DFT results

Zn₅S₂Se₂Te (#12); GGA-PBEsol; near-Fermi-level density of states (DOS, window half-width ≈ 0.2 eV) 0.127 states/eV per atom
Zr₃GeP (#63); GGA-PBEsol; near-Fermi-level density of states (DOS, window half-width ≈ 0.2 eV) 0.650 states/eV per atom; Hill-averaged shear modulus G_H 44.23 GPa; Hill Young's modulus E_H 118.2 GPa; Poisson's ratio (Voigt–Reuss–Hill average) 0.337; polycrystalline longitudinal elastic wave velocity v_l 5.275 km s⁻¹; polycrystalline shear wave velocity 2.618 km s⁻¹
Ni₄Au₂Ag₃ (#12), on the lattice of Pd4Au2Ag3; r²SCAN (remark: doubtful); near-Fermi-level density of states (DOS, window half-width ≈ 0.2 eV) 0.766 states/eV per atom
CrRh6Sn (P4/mmm); GGA-PBEsol; near-Fermi-level density of states (DOS, window half-width ≈ 0.2 eV) 0.767 states/eV per atom; near-E_F spin polarization 14.88 %; largest local spin magnetic moment μ_spin 1.042 Bohr magnetons
molybdenum mononitride (#62); GGA-PBEsol; near-Fermi-level density of states (DOS, window half-width ≈ 0.2 eV) 0.418 states/eV per atom
Zr₂Mn₃Ga (#166), at 5 GPa; optPBE-vdW; near-Fermi-level density of states (DOS, window half-width ≈ 0.2 eV) 1.084 states/eV per atom
η-AuSn4 (Ccce); LDA (VWN); near-Fermi-level density of states (DOS, window half-width ≈ 0.2 eV) 0.453 states/eV per atom
HfWTi₃C₅ (#160); r²SCAN; near-Fermi-level density of states (DOS, window half-width ≈ 0.2 eV) 0.216 states/eV per atom
CaPb₂ (#166); MN15-L; near-Fermi-level density of states (DOS, window half-width ≈ 0.2 eV) 0.251 states/eV per atom; mean magnitude of the group velocity on the Fermi surface 5.164 10⁵ m/s
ZnSnS (#11); optB86b-vdW; near-Fermi-level density of states (DOS, window half-width ≈ 0.2 eV) 0.208 states/eV per atom
TaMo₂Se₆ (#8), -1.6% biaxial strain in the (001) plane; rev-vdW-DF2; near-Fermi-level density of states (DOS, window half-width ≈ 0.2 eV) 0.452 states/eV per atom; E_strain 7.113 meV atom⁻¹; avg. in-plane stress (+ = tension) -3.394 GPa
Ca2Cu2CoO2S2 (I4/mmm); r²SCAN; near-Fermi-level density of states (DOS, window half-width ≈ 0.2 eV) 0.174 states/eV per atom; near-E_F spin polarization -56.57 %; largest local spin magnetic moment μ_spin 1.397 Bohr magnetons
AuCuPdSn (#40); GGA-PBEsol; near-Fermi-level density of states (DOS, window half-width ≈ 0.2 eV) 0.373 states/eV per atom
Co₂ScO₆ (#162); DFT-LDA; near-Fermi-level density of states (DOS, window half-width ≈ 0.2 eV) 0.623 states/eV per atom; near-E_F spin polarization -72.36 %; largest local spin magnetic moment μ_spin 0.873 Bohr magnetons
PbHgZnTe₃ (#107), at 4 GPa; OFR2; near-Fermi-level density of states (DOS, window half-width ≈ 0.2 eV) 0.452 states/eV per atom
Ga3AlNSb3 (R3m); HSE; near-Fermi-level density of states (DOS, window half-width ≈ 0.2 eV) 0.118 states/eV per atom
Ti₃Mo (#71); v2-sregTM; near-Fermi-level density of states (DOS, window half-width ≈ 0.2 eV) 1.280 states/eV per atom; mean magnitude of the group velocity on the Fermi surface 2.669 10⁵ m/s
Mo4GaGeC2 (P-6m2), -1.5% uniaxial strain along [0001]; r²SCAN; near-Fermi-level density of states (DOS, window half-width ≈ 0.2 eV) 0.501 states/eV per atom; E_strain 1.667 meV atom⁻¹; uniaxial stress (+ tensile, − compressive) -2.740 GPa
AlB2-type chromium diboride (#191), -1% biaxial strain in the (0001) plane; AM05; near-Fermi-level density of states (DOS, window half-width ≈ 0.2 eV) 0.841 states/eV per atom; mean magnitude of the group velocity on the Fermi surface 2.950 10⁵ m/s; largest local spin magnetic moment μ_spin 0.039 Bohr magnetons [measured: unstrained CrB2 (hexagonal C32 (AlB2-type), P6/mmm): ordered moment 0.5 μB (single crystal, for Cr, neutron scattering)]
V4C2InSn (P-6m2), on the lattice of V4C2SnGe; r²SCAN; near-Fermi-level density of states (DOS, window half-width ≈ 0.2 eV) 0.606 states/eV per atom; Hill-averaged shear modulus G_H 103.8 GPa; Hill Young's modulus E_H 266.2 GPa; elastic constant C11 295.0 GPa; elastic constant C12 101.4 GPa; elastic constant C13 186.4 GPa
Co₂AgAl₃ (#156); DFT-LDA; near-Fermi-level density of states (DOS, window half-width ≈ 0.2 eV) 0.694 states/eV per atom; near-E_F spin polarization -44.16 %; largest local spin magnetic moment μ_spin 1.729 Bohr magnetons; magnetocrystalline anisotropy energy (MAE, easy axis positive) 0.053 meV atom⁻¹; magneto-crystalline anisotropy energy (MAE) per volume (positive values favour an easy axis) 0.603 MJ/m³; m_L (most magnetic element) 0.107 Bohr magnetons
In₂PSb (#115), at 1.5 GPa; HSE (remark: doubtful); near-Fermi-level density of states (DOS, window half-width ≈ 0.2 eV) 0.337 states/eV per atom
VFeIrNi (Pmmm), +1% biaxial strain in the (001) plane; GGA-PBEsol (remark: doubtful); near-Fermi-level density of states (DOS, window half-width ≈ 0.2 eV) 0.589 states/eV per atom; mean magnitude of the group velocity on the Fermi surface 3.224 10⁵ m/s; near-E_F spin polarization -49.01 %; largest local spin magnetic moment μ_spin 2.138 Bohr magnetons; E_strain 2.475 meV atom⁻¹; avg. in-plane stress (+ = tension) 3.446 GPa
La₂Mo₂C₃ (#12), -1.5% biaxial strain in the (100) plane; optB88-vdW (remark: doubtful: the average over energy may be far from the value at the Fermi level itself, and can even change the other way); near-Fermi-level density of states (DOS, window half-width ≈ 0.2 eV) 0.441 states/eV per atom